DFT results

crystal & space group & system & theory & volume [Å³ per atom] & experiment \\
\hline
Y$_{2}$ZnIn intermetallic & Fm$\bar{3}$m & - & DFT-PBEsol & 24 & - \\
Cu$_{3}$Zn intermetallic & P$\bar{6}$m2 & - & optB86b-vdW & 12 & - \\
CaNi$_{4}$O$_{8}$ (calcium nickel oxide) & R$\bar{3}$m & -0.5% axial strain in the [0001] direction & DFT-HSE06 & 12 & - \\
V$_{2}$CuGa intermetallic & P4/mmm & - & DFT-r2SCAN & 13 & - \\
ordered Cd$_{0.5}$Zn$_{0.5}$S & P3m1 & - & DFT-PBEsol & 22 & - \\
CaAu$_{5}$ intermetallic & F$\bar{4}$3m & - & HSE12s & 20 & - \\
perovskite O$_{3}$RuY & - & - & DFT-HSE06 & 11 & - \\
LuCuSi (lutetium copper silicide) & P6$_{3}$mc & under biaxial strain of +2% in the (0001) plane & DFT (LDA) & 16 & unstrained LuCuSi (P63/mmc): volume 17.33 Å³/atom (diffraction) \\